Computed values

GaBP2 (R3m), +3% biaxial strain in the (0001) plane / GGA-PBEsol / mean atomic volume: 16.4 Å³ per atom
TaTiGe2Si2 (Amm2) / GGA-PBEsol / mean atomic volume: 15.0 Å³ per atom
Ag2ZnTiS2Te2 (#42) / HSE / mean atomic volume: 26.2 Å³ per atom
TiAg (Pmma) / HSE03 / mean atomic volume: 17.4 Å³ per atom [observed: TiAg (P4/mmm): volume = 17.17 Å³/atom (diffraction)]
Ti2WAl3 (Cmmm) / OFR2 / mean atomic volume: 15.4 Å³ per atom
LiCoNiGe (F-43m) / r²SCAN / mean atomic volume: 10.8 Å³ per atom
HgCd3S2Te2 (P3m1) / SG4 / mean atomic volume: 29.4 Å³ per atom
Ca2Pd3Sb (R-3m) / TM / mean atomic volume: 19.9 Å³ per atom
ordered Zr4Al0.5Ga0.5 (#83) / PET-OMat-S (machine-learned potential) / mean atomic volume: 21.5 Å³ per atom
Ca2O2Cl3 (#12), uniaxial [100] strain of -2% / r²SCAN / mean atomic volume: 21.5 Å³ per atom
Mg2TiGeO6 (R3) / rigid-ion Morse (force field) / mean atomic volume: 10.2 Å³ per atom
Ca4Sn2SeS7 (Pm) / MACE-MPA-0 (machine-learned potential) / mean atomic volume: 23.7 Å³ per atom
Sc4YAl3N8 (R3m) / r²SCAN / mean atomic volume: 10.6 Å³ per atom
niobium diphosphide (#12), uniaxial [010] strain of +3.6% / HSE / mean atomic volume: 16.1 Å³ per atom
ScCuIn (#194) / MACE-MPA-0 (machine-learned potential) / mean atomic volume: 19.0 Å³ per atom
TiMn2Ga (#225), under biaxial strain of -2.4% in the (001) plane / r2SCAN+rVV10 (remark: doubtful) / mean atomic volume: 13.7 Å³ per atom
SiGe (R-3m), +3% biaxial strain in the (11-20) plane / r²SCAN / mean atomic volume: 22.5 Å³ per atom
La2SeSF2 (Imm2) / vdW-DF2 / mean atomic volume: 22.2 Å³ per atom
VW (Fd-3m) / r2SCAN+SOC / mean atomic volume: 14.6 Å³ per atom
ordered Ga0.5Al0.5P (#115) / GFN1-xTB (tight binding) / mean atomic volume: 21.9 Å³ per atom
Au2BrI (P-421m), at 2 GPa / rVV10 / mean atomic volume: 28.4 Å³ per atom
double perovskite Ba2ScNbO6 (Fm-3m), at 16 GPa / PET-OMat-S (machine-learned potential) / mean atomic volume: 13.2 Å³ per atom
Ta5Mo (P4/mmm) / r²SCAN / mean atomic volume: 17.6 Å³ per atom
NiO2F2 (#2) / rVV10 / mean atomic volume: 11.4 Å³ per atom